## Ni<sub>5</sub>Pt<sub>6</sub>Ga (No. 65)
DFT-r2SCAN results
mass density: 15.9 g/cm3

## Sr2ZnSi (P21/m)
DFT-r2SCAN results
ratio of absorption cross-section to particle volume for a small sphere suspended in water at wavelengths of 400 to 700 nm: 22 μm²/μm³
ratio of absorption cross-section to particle volume for a small sphere suspended in water at wavelengths of 700 to 1350 nm: 4.4 μm²/μm³

## ScZrAu6 (Pmm2)
DFT-r2SCAN results
imaginary part of the interband dielectric function at 3 eV: 11
imaginary part of the interband dielectric function at 5 eV: 11

## Ni<sub>4</sub>InSe<sub>8</sub> (No. 216)
DFT-r2SCAN results
Ni 3d PDOS per atom integrated over occupied states: 8.6
centre of gravity of the occupied Ni 3d states with respect to the Fermi energy: -2.79 eV
In 5s PDOS per atom integrated over occupied states: 1.0
centre of gravity of the occupied In 5s states with respect to the Fermi energy: -7.01 eV
In 5p PDOS per atom integrated over occupied states: 1.6
Se 4p PDOS per atom integrated over occupied states: 4.5

## Mn<sub>2</sub>InPaO<sub>6</sub> (No. 146)
r2SCAN+U shifted to the HSE06 gap results
long-wavelength limit of the optical refractive index n<sub>∞</sub>: 2.03
high-frequency dielectric constant: 4.12
refractive index n (λ = 589 nm): 2.08
Δn (long-wavelength limit): 0.033
589 nm birefringence: 0.037
V<sub>d</sub>: 29

## NbVMo<sub>3</sub> (No. 63)
DFT-r2SCAN results
average Bader charge of Nb: 0.51 e
average Bader charge of V: 0.68 e
average Bader charge of Mo: -0.40 e

## Rb2SnTe2S (P-1)
r2SCAN+rVV10 results
effective mass of holes at 4° to the a-axis: 1.1 mₑ
hole mass 21° off the ab-plane normal: 2.9 mₑ
effective mass of holes at 14° to the ac-plane normal: 6.1 mₑ

## La11Ni4Sn6 (C2/m)
DFT-r2SCAN results
electronic density of states N(E<sub>F</sub>) with SO coupling: 0.48 per eV per atom

## BaDy2NiO5 (Immm)
r2SCAN+U results
mean atomic volume: 13.7 Å3/atom
expt.: volume = 13.75 Å³/atom (diffraction)

## Ti2PtP2 (P63/mmc)
DFT-r2SCAN results
formation energy: -0.99 eV atom⁻¹

## Ta<sub>2</sub>Nb<sub>3</sub>Ru<sub>2</sub> (No. 12)
DFT-r2SCAN results
ratio of absorption cross-section to particle volume for a small sphere suspended in water at wavelengths of 400 to 700 nm: 10 μm²/μm³
ratio of absorption cross-section to particle volume for a small sphere suspended in water at wavelengths of 700 to 1350 nm: 3.3 μm²/μm³

## Tl<sub>2</sub>ZrI<sub>4</sub>Br<sub>2</sub> (No. 12)
r2SCAN+rVV10 results
nearest-neighbour Zr–Br distance: 2.60 Å
nearest-neighbour Zr–I distance: 2.87 Å
nearest-neighbour Tl–Br distance: 3.38 Å

## Y<sub>2</sub>Pd<sub>3</sub>AgSn<sub>4</sub> (No. 115)
DFT-r2SCAN results
width of the hyperbolic frequency range: 0.00 eV
absorptive part ε<sub>2</sub> of the interband dielectric function averaged from 800 to 2500 nm: 25

## MgZnGa<sub>4</sub> (No. 47)
DFT-r2SCAN results
L*: 95
CIELAB a* (+ red, − green): 0.00
b* (CIELAB color): -1
chroma (C*<sub>ab</sub>): 1

## C14H12N2O6Zn (C2/c)
r2SCAN+rVV10 results
mean atomic volume: 9.2 Å3/atom

## CdInPuBr<sub>6</sub> (No. 163)
r2SCAN+rVV10 results
electron density-of-states effective mass: 12 mₑ
effective density of states for electrons at T = 300 K: 1e+21 cm⁻³
CB1–CB2 separation within the CBM spin channel: 0.00 eV
separation between E<sub>c</sub>↑ and E<sub>c</sub>↓: 1.35 eV
DOS effective mass m*<sub>DOS</sub> (holes): 16 mₑ
300 K effective density of valence-band states N<sub>V</sub>: 1.6e+21 cm⁻³